Calculated properties

## FeSi-type ruthenium monosilicide in P2_13, #198
PET-OMAD-S (machine-learned potential) results
bulk modulus: 202 GPa

## cubic boron arsenide in F-43m, #216, +3.6% uniaxial strain along [111], other dimensions held
HSE06@PBE results
calculated band gap: 1.75 eV
lab value: unstrained BAs (zincblende, F-43m): band gap = 1.82 eV

## hexagonal close-packed rhenium, at 8 GPa
PBEsol results
elastic Debye temperature: 412.6 K
lab value: Re (P63/mmc) at ambient pressure: Debye temperature = 430 K (compiled low-temperature limit)

## aluminum
MEAM (force field) results
shear modulus (Hill average): 29.37 GPa
Young's modulus (Hill average): 78.46 GPa
elastic constant C11: 114.6 GPa
elastic constant C12: 62.05 GPa
elastic constant C44: 31.65 GPa
Poisson's ratio (Hill average): 0.336
lab value: shear modulus = 29.61 GPa (single crystal, 0 K, Hill average of ultrasonic pulse-echo single-crystal constants), Young's modulus = 71 GPa (350 K), C11 = 107 GPa (cubic, single crystal, 298 K), C12 = 61.3 GPa (fcc), C44 = 28.5 GPa (fcc), Poisson's ratio = 0.355 (polycrystal, rolled)

## Mo2RuW in Fm-3m, #225
PBEsol results
density of states within about 0.2 eV of the Fermi level: 1.246 states/eV per atom
mean Fermi velocity: 3.996 10⁵ m/s
shear modulus (Hill average): 94.53 GPa
Young's modulus (Hill average): 256.3 GPa
elastic constant C11: 389.1 GPa
elastic constant C12: 249.9 GPa

## As2BGa in P-4m2, #115
PBE results
calculated smallest direct gap: 0.662 eV

## PbSb2O6-type calcium metaantimonate
PBE results
volume: 14.0 Å³ per atom
lab value: volume = 13.27 Å³/atom (294 K, diffraction)

## AuCuSn2 in P-3m1
PET-MAD-S 1.6 (machine-learned potential) results
lowest optical phonon at the zone centre (negative if imaginary): 70.06 cm⁻¹

## famatinite Cu3S4Sb in I-42m, #121
revPBE results
density of states within about 0.2 eV of the Fermi level: 0.301 states/eV per atom

## CMoSiTi in P6_3mc, #186
PBE results
remark: doubtful: it includes the strain energy of another functional's geometry
energy of formation: -0.56 eV per atom

## GaIn3N4 in P-4m2, #115
PBEsol results
density: 6.782 g/cm³
mean distance to the nearest neighbour: 2.088 Å
lattice constant a: 3.429 Å
lattice constant c: 9.791 Å
mean distance from the N site to its 4 nearest neighbours: 2.109 Å

## antifluorite lithium sulphide in Fm-3m, #225, -1.2% biaxial strain in the (111) plane
GW (G0W0@PBE) results
calculated band gap: 4.96 eV

## wurtzite magnesium telluride in P6_3mc, #186
LDA results
shear modulus (Hill average): 11.67 GPa
Young's modulus (Hill average): 31.84 GPa
elastic constant C11: 55.70 GPa
elastic constant C12: 32.98 GPa
elastic constant C13: 28.20 GPa

## C2HfZr in P4/mmm, #123
r2SCAN results
resistivity times mean free path, ρλ (along c): 29.95 10⁻¹⁶ Ω m²

## CrB-type niobium monoboride
PBEsol results
electron-phonon coupling constant λ: 0.231
electrons' mean free path at 300 K: 17.03 nm

## Ta2NbC3 in I4/mmm
r2SCAN results
resistivity times mean free path, ρλ (in the basal plane): 6.838 10⁻¹⁶ Ω m²
resistivity times mean free path, ρλ (along c): 21.53 10⁻¹⁶ Ω m²
Poisson's ratio (Hill average): 0.209
longitudinal speed of sound in a polycrystal: 7.283 km/s
transverse speed of sound in a polycrystal: 4.416 km/s
elastic Debye temperature: 650.2 K